Simulation summary

RbAlH4 (space group I-4m2)
functional: PET-OMAD-S (machine-learned potential)
volume: 16.5 Å³ per atom

WMoSe2Te2 (space group P3m1), (0001) in-plane biaxial strain of -1%
functional: r2SCAN+rVV10
orientationally averaged effective hole mass (harmonic average): 1.052 m_0

wurtzite GaN (space group P63mc), +2% uniaxial strain along [1-100]
functional: WC
volume: 11.5 Å³ per atom
experimental value: unstrained GaN (P63mc): volume = 11.52 Å³/atom (diffraction)

CdZn3O4 (space group I-42m), lattice fixed to that of MgZn3O4
functional: PBE+D4
orientationally averaged effective hole mass (harmonic average): 0.229 m_0

BaMnSO2 (space group P4/mmm)
functional: PET-OMat-S (machine-learned potential)
elastic Debye temperature θD: 321.6 K

InBNSb (space group P3m1), (11-20) in-plane biaxial strain of -0.75%
functional: DFT (PBE)
electronic DOS g(EF): 0.159 states/eV per atom
E_strain: 1.217 meV per atom
average in-plane stress (σxx + σyy)/2 (tensile > 0): -1.542 GPa

TiSn3S4Se4 (space group Cm), uniaxial strain ε = +3% along [100]
functional: HSE06 hybrid DFT
computed electronic band gap: 0.76 eV

TiNbCo6 (space group P4/mmm), +1% uniaxial strain along [001]
functional: DFT (PBE)
D(E) averaged from about 0.2 eV below to about 0.2 eV above EF: 1.111 states/eV per atom

Ta2W3Mo (space group Cmm2)
functional: DFT (PBEsol)
volume: 16.2 Å³ per atom

CdHgO2 (space group P4/mmm)
functional: WC
D(E) averaged from about 0.2 eV below to about 0.2 eV above EF: 0.181 states/eV per atom
mean Fermi speed: 3.594 10⁵ m/s

SnSiO4 (space group P2), (001) in-plane biaxial strain of +1%
functional: DFT (PBEsol)
lattice constant a: 5.810 Å
lattice parameter b: 5.035 Å
c-axis length: 9.274 Å
density ρ: 3.873 g cm⁻³
mean NN distance: 1.716 Å
min. O–1NN distance: 1.614 Å

GaAl3As3Sb (space group Imm2)
functional: DFT (PBE)
remark: doubtful: the gap is so narrow that the bands may be inverted
effective mass of electrons: 0.09 m_0

La2CoNi7Zn2 (space group P-6m2), +3% biaxial strain in the (0001) plane
functional: r2SCAN meta-GGA
D(E) averaged from about 0.4 eV below to about 0.4 eV above EF: 0.833 states/eV per atom
spin polarization near the Fermi level: -45.99 %
largest local magnetic moment (spin contribution): 1.720 Bohr magnetons

Pd2TeSe3 (space group P21)
functional: r2SCAN meta-GGA
D(E) averaged from about 0.4 eV below to about 0.4 eV above EF: 0.552 states/eV per atom

AuI (space group P42/ncm)
functional: r2SCAN+rVV10
volume: 32.2 Å³ per atom
experimental value: volume = 32.48 Å³/atom (diffraction)

chalcopyrite BeSiAs2
functional: DFT (PBE)
density ρ: 4.009 g cm⁻³
mean NN distance: 2.296 Å
lattice constant a: 5.371 Å
c-axis length: 10.73 Å
mean distance between the beryllium site and the 4 closest atoms: 2.266 Å

Hg2SO4 (space group P2/c), (001) in-plane biaxial strain of -1%
functional: r2SCAN+D3(BJ)
lattice constant a: 6.272 Å
lattice parameter b: 4.350 Å
c-axis length: 8.476 Å
density ρ: 7.150 g cm⁻³
mean NN distance: 1.684 Å
min. O–1NN distance: 1.456 Å
experimental value: Hg2SO4 (P2/c): a = 6.28, b = 4.427, c = 8.367 Å (X-ray diffraction, on the paper's own axes)

Pb2TiSnO6 (space group Pmm2)
functional: DFT (PBE)
enthalpy of formation: -1.82 eV atom⁻¹

PtAgCu2 (space group R-3m)
functional: DFT (PBE)
D(E) averaged from about 0.2 eV below to about 0.2 eV above EF: 0.373 states/eV per atom

Sc2GaN3 (space group P-3m1), -0.75% biaxial strain in the (0001) plane
functional: DFT (PBE)
volume: 10.8 Å³ per atom

LaTiNO2 (space group I212121)
functional: DFT (PBE)
computed Eg (direct): 1.375 eV

GeSb2Te4, sheet
functional: r2SCAN meta-GGA
lattice constant a: 4.243 Å
mean NN distance: 2.970 Å
geometric thickness (center to center of the outermost atoms): 11.12 Å
min. Te–1NN distance: 2.817 Å
first-shell Te bond distance (max.): 3.324 Å

TaSbO5 (space group Pmc21)
functional: DFT (PBEsol)
lowest optical phonon frequency at Γ (imaginary shown as negative): 26.36 cm^-1

FeCo3 (space group P4/mmm)
functional: DFT (PBEsol)
D(E) averaged from about 0.2 eV below to about 0.2 eV above EF: 1.080 states/eV per atom
mean Fermi speed: 3.173 10⁵ m/s
spin polarization near the Fermi level: -59.10 %
largest local magnetic moment (spin contribution): 2.410 Bohr magnetons
ΔE relative to Cmmm: 4.25 meV per atom